Computed values

AlCd2AgTe4 (I-42m, No. 121) by MACE-MPA-0+D3(BJ) (machine-learned potential) (remark: without LO-TO splitting) -> highest phonon wavenumber at q = 0 (without LO–TO splitting) 287 cm⁻¹
Ru2Rh4CoCu (C222) by PBEsol -> incompressibility 274 GPa
Co3MoSi5 (I-4m2, No. 119) by PBEsol -> elastic stiffness coefficient c33 295.2 GPa, elastic stiffness coefficient c44 92.59 GPa, Poisson's ratio (Voigt–Reuss–Hill average) 0.313, longitudinal wave velocity of the polycrystalline aggregate 7.358 km/s, S-wave velocity of the polycrystalline material 3.836 km/s, Debye temperature (elastic) 543.0 K
Pt2Mo2NbGe6 (Cm, No. 8) by r2SCAN+SOC (remark: doubtful: it includes the strain energy of another functional's geometry) -> E_f -0.06 eV per atom
zeta′-SnAu5, -4.5% biaxial strain in the (11-20) plane by PBEsol -> near-Fermi-level density of states (DOS, window half-width ≈ 0.2 eV) 0.294 states/eV per atom, ⟨σ_∥⟩ (tension positive) -3.647 GPa
Ca2Ti2O5 (P4/mmm), on the lattice of Sr2Ti2O5 by LAK -> near-Fermi-level density of states (DOS, window half-width ≈ 0.2 eV) 0.258 states/eV per atom
AlIn3P2Sb2 (Fmm2, No. 42) by r²SCAN -> average volume per atom 28.7 Å³/atom
Y5Si2O12 (C2/m), on the lattice of Y5Ge2O12 by BEEF-vdW -> near-Fermi-level density of states (DOS, window half-width ≈ 0.4 eV) 0.608 states/eV per atom
ZnCdMg2Te4 (Cm, No. 8) by PBEsol -> E_f -0.59 eV per atom
Ga5In2PSb6 (R3m, No. 160), +1.2% uniaxial strain along [0001] by CHGNet 0.3.0+D3(BJ) (machine-learned potential) (remark: doubtful: it relaxed to a cell whose proportions differ from the given one's by over 8%) -> average volume per atom 28.3 Å³/atom
C10H14O4Pt (P-1, No. 2) by HSE06+D3 -> average volume per atom 9.3 Å³/atom [experiment: volume 9.54 Å³/atom (200 K, diffraction)]
NbMnO3 (R-3, No. 148) by PBEsol -> magnetization M 0.80 μB/atom